r2SCAN gives BaPdO3 (space group P63mc) (-1.2% uniaxial strain along [11-20]) an avg. transverse strain εT of 0.257 %.

In experiments on CuAl2 (CuAl2 type, I4/mcm), the band gap is 0 eV (a metal, no gap). PBEsol predicts that CuAl2 (space group P21/m, #11) has a calculated band gap of 0.0 eV.

PET-OMat-S (machine-learned potential) gives TaZnNi (space group P63/mmc, #194) a B0 of 176 GPa.

LDA gives Mg2Pd3Sb (space group C2/m, #12) an electronic density of states near the Fermi level (within about 0.4 eV) of 0.343 states/eV per atom.

r2SCAN predicts that Mg3Nb2O8 (space group C2/m, #12) (remark: without LO-TO splitting) has a highest phonon wavenumber at q = 0 (without LO–TO splitting) of 853 cm^-1.

r2SCAN gives CaNbNO2 (space group P4mm, #99) (remark: doubtful) an electron effective mass of 0.68 m0.

Experiment gives unstrained Li3NbO4 (C2/m) a volume of 9.39 Å³/atom (20 K, diffraction). PBEsol predicts that Li3NbO4 (space group I4/mmm, #139) (-0.75% (110) biaxial strain) has an average volume per atom of 9 A^3/atom.

OFR2 gives LaNbS4 (space group P2/c) a calculated direct gap Eg,dir of 1.164 eV.

PET-MAD-S 1.6 (machine-learned potential) gives Pb2MgSnTe4 (space group R3m, #160) an elastic modulus C44 of 30.21 GPa, a polycrystalline Poisson's ratio ν (Hill average) of 0.282, a polycrystalline longitudinal sound velocity of 3.123 km/s, a polycrystalline transverse sound velocity of 1.722 km/s and a θD from the mean sound velocity of 179.5 K.

MACE-MPA-0 (machine-learned potential) predicts that ZrNb2Al2 (space group P4/mbm, #127) has an average volume per atom of 18 A^3/atom.

r2SCAN predicts that SnZrCl6 (space group R-3, #148) has a calculated direct gap Eg,dir of 2.613 eV.

r²SCAN+rVV10 gives SrCaMgPAs (space group Cmc21, #36) an electron effective mass of 0.36 m0.